Computed values

r²SCAN gives Se replacing Br in RbSn₂AsBr₂ (P6̄m2) (substitution level 1/8) (remark: doubtful: the moment doesn't fit the electron count, so bands are partly filled on this k-mesh) a calculated largest energy gap near the Fermi level of 0.233 eV and a calculated electronic gap between occupied and empty levels of 0.000 eV.
GGA-PBE predicts that Hf substituting for In (next to 3 As and 1 P) in InGaPAs (Cm) (25% Hf) has a calculated largest energy gap near the Fermi level of 1.053 eV and a calculated electronic gap between occupied and empty levels of 0.000 eV.
GGA-PBE gives the neutral O self-interstitial in SnGeSi₂O₈ (Cmm2) (24-atom supercell) a calculated largest energy gap near the Fermi level of 2.690 eV and a calculated electronic gap between occupied and empty levels of 2.690 eV.
r²SCAN predicts that a neutral Ga monovacancy in GaAs (32-atom supercell) (remark: doubtful: the moment doesn't fit the electron count, so bands are partly filled on this k-mesh) has a calculated largest energy gap near the Fermi level of 0.709 eV and a calculated electronic gap between occupied and empty levels of 0.000 eV. In the lab, undoped GaAs (sphalerite, F-43m) shows a band gap of 1.42 eV (298 K).
HSE06@PBE predicts that Ga₄TeSe₃ (P3m1) has a calculated largest energy gap near the Fermi level of 1.320 eV and a calculated electronic gap between occupied and empty levels of 1.320 eV.
HSE06+D3(BJ) gives Ag replacing Zn in Mg₃ZnS₄ (Pm3̄m) (substitution level 1/4) a calculated largest energy gap near the Fermi level of 1.121 eV and a calculated electronic gap between occupied and empty levels of 0.000 eV.
HSE gives MgC₄H₄O₄ (C2) a calculated largest energy gap near the Fermi level of 7.122 eV and a calculated electronic gap between occupied and empty levels of 7.122 eV.
HSE06@PBE gives As substituting for S in BaS2 (C2/c) (6.25% As) (remark: doubtful) a calculated largest energy gap near the Fermi level of 0.927 eV and a total spin moment m_s of the cell of 1 μB. In experiments on BaS2 (C2/c), the band gap is 2.72 eV (nanostructure, diffuse reflectance).
HSEsol predicts that Sc₂In₂GaN₅ (Cm) has a calculated largest energy gap near the Fermi level of 2.712 eV and a calculated electronic gap between occupied and empty levels of 2.712 eV.
GGA-PBEsol predicts that Y₂ScInN₄ (I4̄m2) has a calculated largest energy gap near the Fermi level of 0.727 eV and a calculated electronic gap between occupied and empty levels of 0.727 eV.
MS2 gives GaB₂As₃ (Cm) a calculated largest energy gap near the Fermi level of 0.942 eV and a calculated electronic gap between occupied and empty levels of 0.942 eV.
GGA-PBEsol predicts that a sheet of SnSSe (under +2.4% of biaxial strain in its plane) has a calculated largest energy gap near the Fermi level of 1.067 eV and a calculated electronic gap between occupied and empty levels of 1.067 eV.
HSEsol predicts that a neutral Se vacancy (site 2 of 2) in InGa3Se2S2 (P3m1) (32-atom cell) has a calculated largest energy gap near the Fermi level of 0.869 eV and a calculated electronic gap between occupied and empty levels of 0.869 eV.
HSE06+D3(BJ) predicts that F substituting for O (3-fold site) in Sr2HfSnO6 (C2/m) (4.17% F) has a calculated largest energy gap near the Fermi level of 3.822 eV and a calculated electronic gap between occupied and empty levels of 0.000 eV.
HSE06@PBE gives a neutral Se monovacancy (site 3 of 6) in HgZn₅Se₆ (Pm) (24-atom supercell) a calculated largest energy gap near the Fermi level of 1.550 eV and a calculated electronic gap between occupied and empty levels of 1.550 eV.
HSE06@PBE predicts that Li4GeO4 (Cmcm) has a calculated largest energy gap near the Fermi level of 6.079 eV and a calculated electronic gap between occupied and empty levels of 6.079 eV.